First-principles data

crystal & space group & method & remark & formation enthalpy [eV atom⁻¹] & observed \\
\hline
CuNiSrSi & P6_3mc, #186 & r2SCAN & - & -0.41 & - \\
TaLu6O12 & R-3, #148 & PBEsol & - & -3.41 & - \\
GaCrIr2O8 & Immm, #71 & PBEsol & - & -1.34 & - \\
Ni2TaAs2 & P-3m1, #164 & PET-OMat-S (machine-learned potential) & - & -0.25 & - \\
CuAu & Pm-3m, #221 & OFR2 & doubtful: it includes the strain energy of another functional's geometry & -0.04 & CuAu (P4/mmm): formation enthalpy -17.99 kJ/mol (320 K, liquid tin solution calorimetry) \\
Ga3P2As & P3m1, #156 & r2SCAN & - & -0.49 & - \\
half-Heusler IrTiAs & F-43m, #216 & OFR2 & - & -0.91 & - \\
TiV3Rh2Pt2 & Fmmm & MACE-MPA-0 (machine-learned potential) & - & -0.56 & - \\
LuAcS3 & Cmcm, #63 & PET-MAD-S 1.6 (machine-learned potential) & - & -2.47 & - \\
Hf2TaIn & P4/mmm & SCAN+rVV10 & - & -0.18 & - \\
PtBaS6 & P-1, #2 & vdW-DF-cx & doubtful: it includes the strain energy of another functional's geometry & -0.67 & - \\
Ba2CuAuO4 & P4/mmm & LDA & doubtful: it includes the strain energy of another functional's geometry & -1.92 & - \\
AuNa3Se2 & R-3c, #167 & MACE-MPA-0 (machine-learned potential) & - & -0.91 & - \\
YIn2Si2 & I4/mmm, #139 & HSE06 & doubtful: it includes the strain energy of another functional's geometry & -0.06 & - \\
Sr2AgBr5 & C2/c, #15 & PBEsol & - & -1.82 & - \\
ordered TlGaSe1.5Te0.5 & R3m, #160 & optB86b-vdW & doubtful: it includes the strain energy of another functional's geometry & -0.26 & - \\